First-principles data

orthorhombic Ga₃PAsSb [Imm2]
functional: PBEsol
shear modulus (VRH average): 40.19 GPa
Young's modulus (Voigt–Reuss–Hill average): 100.4 GPa
Poisson's ratio (Voigt–Reuss–Hill average): 0.249
calculated Vickers hardness (empirical relation): 6.068 GPa
isotropic aggregate V_P: 4.843 km s⁻¹

NiAgSn8 [C222]
functional: SevenNet-l3i5 (machine-learned potential)
formation energy: -0.05 eV per atom

Ag2GaAlTe4 [I-4]
functional: LDA
unit-cell edge length a: 6.187 Å
cell length c: 12.03 Å
calculated density: 5.936 g cm⁻³
mean nearest-neighbour distance: 2.633 Å

double perovskite La2CrFeO6 [R-3], +3% uniaxial strain along [1-100], other dimensions held
functional: PBEsol
maximum site-projected spin moment: 3.777 Bohr magnetons
strain energy: 8.677 meV/atom
σ_uniaxial (tensile > 0): 8.351 GPa

orthorhombic CrSbCo₂O₆ [Cmcm]
functional: PBE+U
unit-cell edge length a: 7.994 Å
cell parameter along the b axis: 12.65 Å
cell length c: 5.370 Å

rhombohedral Ba₃CoGaO₆ [R3̄c]
functional: PBE+U
unit-cell edge length a: 10.14 Å
cell length c: 10.94 Å

rhombohedral Hf₄ZrCN₄ [R3m], (0001) plane strained biaxially by -1%
functional: LDA
density of states within about 0.2 eV of the Fermi energy: 0.302 states/eV per atom

PbCl₂, free-standing 2D crystal
functional: LDA
calculated electronic band gap: 2.77 eV

Ta2VMn [P2/m], -1% biaxial strain in the (001) plane
functional: SCAN
density of states within about 0.2 eV of the Fermi energy: 0.935 states/eV per atom
Fermi velocity averaged over the Fermi surface: 3.878 10⁵ m/s

trigonal InBN₂ [P3m1]
functional: PBEsol
wavenumber of the lowest-lying optical phonon at the Brillouin zone centre (negative if imaginary): 20.93 cm-1

VAlO3 [R-3], -4.5% biaxial strain in the (0001) plane
functional: PBEsol
unit-cell edge length a: 4.624 Å
cell length c: 14.12 Å
calculated density: 4.797 g cm⁻³
mean nearest-neighbour distance: 1.845 Å
shortest V–neighbor distance in the first coordination shell: 1.955 Å
d_max from V to its first coordination shell: 2.010 Å

trigonal PbSi₂ [P3m1]
functional: PET-OMat-S (machine-learned potential)
shear modulus (VRH average): 28.28 GPa
Young's modulus (Voigt–Reuss–Hill average): 71.15 GPa
elastic modulus C11: 88.93 GPa
elastic modulus C12: 30.97 GPa
elastic modulus C13: 24.63 GPa
elastic modulus C33: 102.9 GPa

Sn5S4Se [Immm], -1% biaxial strain in the (001) plane
functional: PBE
d_max from Se to its first coordination shell: 3.004 Å
strain along the (001) plane normal: 0.726 %

trigonal TiMoC [P3m1]
functional: PET-OMat-S (machine-learned potential)
shear modulus (VRH average): 87.65 GPa
Young's modulus (Voigt–Reuss–Hill average): 230.8 GPa
elastic modulus C11: 396.4 GPa
elastic modulus C12: 121.5 GPa
elastic modulus C13: 121.9 GPa
elastic modulus C33: 368.2 GPa

trigonal TaZrC [P3m1]
functional: PET-OMat-S (machine-learned potential)
elastic modulus C44: 46.54 GPa
Poisson's ratio (Voigt–Reuss–Hill average): 0.310
isotropic aggregate V_P: 5.084 km s⁻¹
shear sound speed (polycrystalline): 2.667 km s⁻¹
Debye temperature (elastic): 356.5 K

orthorhombic HfSi₃C₂Ge₂ [Pmm2]
functional: r²SCAN
density of states within about 0.2 eV of the Fermi energy: 0.320 states/eV per atom

orthorhombic TaTiRu₂Rh₂Co₂ [Pmmm], biaxially strained by +2.4% in the (001) plane, cell otherwise fixed
functional: PBEsol
calculated electronic band gap: 0.00 eV

C15 CaNi2 [Fd-3m]
functional: PET-OMat-S (machine-learned potential)
isotropic aggregate V_P: 5.120 km s⁻¹
shear sound speed (polycrystalline): 2.740 km s⁻¹
Debye temperature (elastic): 366.5 K

tetragonal ordered NaTa₀.₅Nb₀.₅O₃ [P4/mmm], uniaxially strained by +3.6% along [110]
functional: LAK
calculated minimum vertical band gap: 2.713 eV

cubic K₂CuBiBr₆ [Fm3̄m], at p = 2 GPa
functional: RPBE
volume: 32.6 Å³/atom

tetragonal In₂GaSb₃ [I4̄m2]
functional: PBE
remark: doubtful
elastic modulus C44: 26.64 GPa
Poisson's ratio (Voigt–Reuss–Hill average): 0.277
calculated Vickers hardness (empirical relation): 3.074 GPa
isotropic aggregate V_P: 3.509 km s⁻¹
shear sound speed (polycrystalline): 1.949 km s⁻¹
Debye temperature (elastic): 198.9 K

triclinic LiNiIrO₄ [P1]
functional: PBE+U
maximum site-projected spin moment: 1.790 Bohr magnetons

monoclinic Na₂CoSnO₄ [C2/m], biaxially strained by +2% in the (001) plane, cell otherwise fixed
functional: r2SCAN+rVV10
remark: doubtful
direction-averaged hole mass m_h (harmonic mean): 7.412 m_0

monoclinic ZrSi₃O₈ [C2], +3% shear deformation between [010] and [100]
functional: PET-OMat-S (machine-learned potential)
strain energy: 1.507 meV/atom
shear stress σ_s: 0.817 GPa

trigonal HfSi₅C₆ [P3m1]
functional: GFN1-xTB (tight binding)
direction-averaged hole mass m_h (harmonic mean): 1.944 m_0
shear modulus (VRH average): 43.22 GPa
Young's modulus (Voigt–Reuss–Hill average): 119.8 GPa
elastic modulus C11: 342.6 GPa
elastic modulus C12: 108.7 GPa

MnCoPt6 [P4/mmm], +4.5% shear strain between [001] and [100]
functional: PBEsol
calculated electronic band gap: 0.00 eV

monoclinic Ge₁₁Sn₃ [Cm]
functional: PET-OMAD-S (machine-learned potential)
bulk modulus B: 56 GPa

cubic RuCo [Pm3̄m]
functional: vdW-DF-cx
density of states within about 0.2 eV of the Fermi energy: 1.780 states/eV per atom
Fermi velocity averaged over the Fermi surface: 3.073 10⁵ m/s
spin polarization ratio near the Fermi energy: -52.17 %
maximum site-projected spin moment: 1.284 Bohr magnetons

tetragonal WGeSi [I4mm]
functional: rVV10
formation energy: 0.03 eV per atom

hexagonal MoP [P6̄m2]
functional: PBE
density of states within about 0.2 eV of the Fermi energy: 0.405 states/eV per atom
Fermi velocity averaged over the Fermi surface: 6.025 10⁵ m/s

monoclinic NaCrSe₂ [C2/m]
functional: PBE
remark: not the ground state
volume: 21.0 Å³/atom
experiment: NaCrSe2 (R-3m): volume = 20.50 Å³/atom (300 K, diffraction)

monoclinic Sc₃BAlN₅ [Cm]
functional: PET-OMAD-S (machine-learned potential)
shear modulus (VRH average): 100.1 GPa
Young's modulus (Voigt–Reuss–Hill average): 253.6 GPa
Poisson's ratio (Voigt–Reuss–Hill average): 0.266
isotropic aggregate V_P: 8.965 km s⁻¹
shear sound speed (polycrystalline): 5.061 km s⁻¹
Debye temperature (elastic): 770.1 K